Calculated properties

Cs8Mg4SbAs3I4 [P1]
functional: AM05
remark: doubtful: it includes the strain energy of another functional's geometry
energy of mixing from Cs2MgAsI and Cs2MgSbI in the Ima2 structure: 0.034 meV/atom

CSi7 (010) [#8], thickness t = 3.6 Å
functional: WC
calculated smallest direct gap: 0.829 eV

indium (0001) [#194], thickness t = 19.0 Å
functional: rSCAN
work function: 4.02 eV
measured: In (I4/mmm): work function = 4.09 eV (polycrystal, photoelectric effect)

Zr2Co6Cu6P7 [Pm]
functional: GGA-PBE
density of states within about 0.4 eV of the Fermi level: 0.557 states/eV per atom
spin polarisation near the Fermi level: -1.40 %
largest spin moment on one atom: 0.446 μB

K5BaSrSb3 [#119]
functional: PBE+D4
volume: 43.4 Å³ per atom

LiCl [R-3m], under +1% of biaxial strain in the (111) plane
functional: HSE06@PBE
calculated widest gap near the Fermi level: 7.710 eV
calculated gap between filled and empty levels: 7.710 eV
measured: unstrained LiCl (phase not stated): band gap = 9.4 eV (minimum gap)

3R-calcium digermanide
functional: PET-OMat-S (machine-learned potential)
volume: 24.6 Å³ per atom

HfPdAl (110) [#216], thickness t = 8.7 Å
functional: DFT-LDA
work function: 4.16 eV

Zn3Ga2O6 [#160], N at the O position (site 5 of 6), N doping level: 5.56%
functional: GGA-PBE
net spin moment of the cell: 1 μB
largest spin moment on one atom: 0.352 μB

Nb3Co8Al [#12]
functional: MACE-MPA-0 (machine-learned potential)
volume: 12.4 Å³ per atom

Ga2SeS [#164], 2D sheet, 4 ML
functional: PBE+D3(BJ)
mean distance to the nearest neighbour: 2.409 Å
height between the outermost atoms: 28.30 Å
mean spacing of the layers: 7.889 Å

Sr2FeO4 [I4/mmm], (001) surface, 12.4 Å film
functional: GGA-PBE
net moment: 0.48 μB per atom

ScGaO3 [#161], W at the Ga position, site fraction 1/8
functional: GGA-PBE
net spin moment of the cell: 3.002 μB

CuTe2I [#14]
functional: PW91
calculated smallest direct gap: 0.786 eV
measured: optical gap = 1.2 eV (single crystal, 298 K, spectral reflectance)

HfSSe [#156], Ta at the Hf position, site fraction 1/9
functional: PBE+D3(BJ)
lattice constant a: 3.618 Å
lattice constant c: 5.930 Å
mean distance from the doped site to its 6 nearest neighbours: 2.542 Å
change in volume per atom: -2.002 %

TiW2CN2 [#187]
functional: PET-MAD-S 1.6 (machine-learned potential)
shear modulus (Hill average): 196.5 GPa
Young's modulus (Hill average): 475.7 GPa
elastic constant C11: 499.2 GPa
elastic constant C12: 158.0 GPa
elastic constant C13: 125.4 GPa
elastic constant C33: 658.2 GPa

Sb3AlGa2P2As4 [#8]
functional: r²SCAN
remark: doubtful: it includes the strain energy of another functional's geometry
energy of formation: -0.14 eV per atom

BiSbSe3 [#160], 2D sheet, 1 ML
functional: PBE+D3(BJ)
remark: doubtful
electron affinity: 4.87 eV

Sb2STe2 [#160], 2D sheet, 3 ML
functional: PBE+D3(BJ)
remark: doubtful
work function: 3.93 eV
measured: Sb2STe2 (R-3m): work function = 5 eV (single crystal, (0001) face, two-photon photoemission)

marcasite-type nickel diantimonide (010), thickness t = 6.4 Å
functional: GGA-PBE
mean distance to the nearest neighbour: 2.517 Å
distance between the film's outermost nuclei: 4.799 Å
shortest distance between two atoms: 2.508 Å

Hf2ZrCN2 [#107]
functional: PET-OMat-S (machine-learned potential)
shear modulus (Hill average): 154.8 GPa
Young's modulus (Hill average): 382.6 GPa
elastic constant C11: 441.5 GPa
elastic constant C12: 174.0 GPa
elastic constant C13: 112.8 GPa
elastic constant C33: 488.8 GPa

SnGeSb4Te8 [#10], 2D sheet, 2 ML
functional: HSE06@PBE
calculated band gap: 0.59 eV

CoNiB [#69]
functional: GGA-PBEsol
volume: 8.4 Å³ per atom

YSc2N3 [#139]
functional: r²SCAN
calculated smallest direct gap: 0.667 eV

CrNbC2 [#187]
functional: GGA-PBE
energy of formation: -0.05 eV per atom

Cd2SSe [P-4m2], neutral Cd vacancy, 32-atom cell
functional: GGA-PBEsol
remark: doubtful: the moment doesn't fit the electron count, so bands are partly filled on this k-mesh
net spin moment of the cell: 0.858 μB
largest spin moment on one atom: 0.220 μB

Ta2VN3 (10-11) [#189], thickness t = 7.2 Å
functional: r²SCAN
remark: doubtful: it includes the strain energy of another functional's geometry
surface energy: 2.52 J/m²

K2HCl [#166], neutral H vacancy, supercell of 28 atoms
functional: LAK
net spin moment of the cell: 1 μB
largest spin moment on one atom: 0.014 μB

rutile vanadium dioxide [#136]
functional: GGA-PBEsol
lattice constant a: 4.540 Å
lattice constant c: 2.807 Å
density: 4.763 g/cm³
mean distance to the nearest neighbour: 1.907 Å
shortest distance between two atoms: 1.907 Å
measured: a = 4.53, c = 2.869 Å (rutile, tetragonal high-temperature phase), density = 4.65 g/cm³ (C4 (rutile type))

TiSnSe4 [#164], neutral Ti vacancy, 24-atom supercell, elemental reference states
functional: DFT-LDA
remark: doubtful: it includes the strain energy of another functional's geometry
defect formation energy: 5.10 eV

SnGeSSe3 [#6]
functional: HSE
calculated band gap: 0.77 eV

orthorhombic BaBr2 [Pnma]
functional: PET-OMat-S (machine-learned potential)
energy of formation: -2.36 eV per atom
measured: formation enthalpy = -750 kJ/mol, or -2.6 eV/atom